Calculated properties

SevenNet-l3i5 (machine-learned potential) gives AlIn4N4As (Imm2, orthorhombic) (remark: without LO-TO splitting) a highest zone-center phonon frequency of 570 cm⁻¹.

DFT (LDA) gives Pt2HfSr (P4/mmm, tetragonal) a density of states within about 0.2 eV of the Fermi level of 0.529 states/eV per atom and a mean Fermi velocity of 5.248 10⁵ m/s.

SevenNet-l3i5 (machine-learned potential) gives ZnAu2Sc2Al3 (P-4m2, tetragonal) a bulk modulus of 99 GPa.

GLLB-SC gives Ruddlesden-Popper ZrBa2O4 (I4/mmm, tetragonal) (+2% uniaxial strain along [100]) a calculated smallest direct gap of 5.967 eV.

r²SCAN+D3(BJ) predicts that ZrCl4 (I-42m, tetragonal) has a volume of 31 Å³ per atom. Experimentally, ZrCl4 (P2/c) has a volume of 27.82 Å³/atom (diffraction).

r²SCAN+rVV10 gives HfZrSi (P63/mmc) a density of states within about 0.2 eV of the Fermi level of 0.308 states/eV per atom.

DFT-PBEsol gives MgAl2Se4 (Cccm) (remark: without LO-TO splitting) a highest zone-center phonon frequency of 423 cm⁻¹.

DFT-HSE06 gives PdBaGe3 (I4mm, tetragonal) (at 2 GPa) a volume of 21 Å³ per atom.

DFT-HSE06 predicts that HfS2 (Pnma) has a volume of 18 Å³ per atom.

DFT-HSE06 gives GaLuRb2Br5Cl (P1, triclinic) (remark: doubtful: the cell is unstable against strain in DFT) a bulk modulus of 13 GPa.

DFT (LDA) gives KCsH2I4 (I422, tetragonal) (at 0.5 GPa) a volume of 34 Å³ per atom.

DFT-r2SCAN predicts that MnS (Cmc21, orthorhombic) has a volume of 21 Å³ per atom. When MnS (F-43m) is measured, the volume is 21.95 Å³/atom (diffraction).

DFT (LDA) predicts that ZnTa4GeC2 (P-6m2, hexagonal) has a formation energy of -0.5 eV per atom.

HSE12 predicts that Ag3Sc2Mg2 (R-3m, rhombohedral) has a calculated band gap of 0.0 eV.

DFT-HSE06 predicts that Hg2Zn3CdS5Se (Cm, monoclinic) (+3.6% biaxial strain in the (001) plane, other dimensions held) has a calculated smallest direct gap of 1.257 eV, an energy relative to the unstrained cell of 25.76 meV/atom and a mean in-plane stress, positive in tension of 4.568 GPa.

AM05 predicts that Pd (Fm-3m, cubic) (+2.4% uniaxial strain along [110]) has a volume of 15 Å³ per atom. Measurements on unstrained Pd (Fm-3m) find a volume of 14.75 Å³/atom (diffraction).